formula & space group & theory & ΔH$_{f}$ [eV atom⁻¹] & measured \\
\hline
Sc8Hf3TaN12 & P63/mmc & DFT (r2SCAN) & -2.10 & - \\
YSc7O8 & Fm-3m & DFT (r2SCAN) & -3.08 & - \\
NiMn$_{2}$Se$_{4}$ & No. 227 & DFT (r2SCAN) & -0.66 & - \\
MoSBr & F-43m & DFT (r2SCAN) & -0.92 & - \\
Co$_{2}$Be$_{6}$B & No. 189 & DFT (r2SCAN) & 0.02 & - \\
BaTeF6 & P21/c & r2SCAN+rVV10 & -3.07 & - \\
MnAlSi & P4/mmm & r2SCAN+rVV10 & -0.24 & - \\
ordered Hf$_{0.5}$Ti$_{0.5}$O$_{2}$ & No. 119 & DFT (r2SCAN) & -3.52 & HfTiO4 (orthorhombic alpha-PbO2 type, disordered, Pbcn): formation enthalpy = -2034 kJ/mol (powder, 298 K, oxide-melt solution calorimetry with tabulated oxide enthalpies) \\
LuCu6Ta7O22 & R-3 & r2SCAN+U & -2.58 & - \\
KAgSe$_{2}$ & No. 14 & r2SCAN+rVV10 & -0.54 & - \\
MgIn$_{2}$SiP$_{4}$ & No. 121 & DFT (r2SCAN) & -0.45 & - \\
CrTi$_{2}$V$_{2}$O$_{8}$ & No. 7 & r2SCAN+U & -2.78 & - \\
Ga$_{2}$AlP$_{3}$ & No. 119 & DFT (r2SCAN) & -0.60 & - \\
Zr6TiN6H2 & R3m & DFT (r2SCAN) & -1.65 & - \\
PtSe & R-3m & rev-vdW-DF2 & -0.23 & - \\
TiMnGe & No. 189 & revTPSS & -0.60 & - \\
CsAu$_{5}$Ga$_{8}$ & No. 123 & r2SCAN+rVV10 & -0.21 & - \\
CuFe$_{2}$O$_{4}$H & No. 166 & r2SCAN+rVV10 & -1.32 & - \\
AlGe$_{2}$Si$_{2}$As & No. 31 & r2SCAN+rVV10 & -0.17 & - \\
(SF$_{3}$)(BF$_{4}$) & No. 62 & HSE06+D3 & -2.30 & (SF3)(BF4) (phase not stated): formation enthalpy = -2025 kJ/mol (298 K) \\
IrGaSi & No. 41 & DFT (r2SCAN) & -0.58 & - \\
ordered Ta$_{0.5}$Nb$_{0.5}$O & No. 166 & DFT (r2SCAN) & -2.20 & - \\
ordered Ba$_{0.25}$Sr$_{0.75}$TiO$_{3}$ & No. 107 & DFT (r2SCAN) & -3.44 & - \\
ordered Sr$_{0.5}$Ca$_{0.5}$Se & No. 166 & r2SCAN+rVV10 & -2.35 & - \\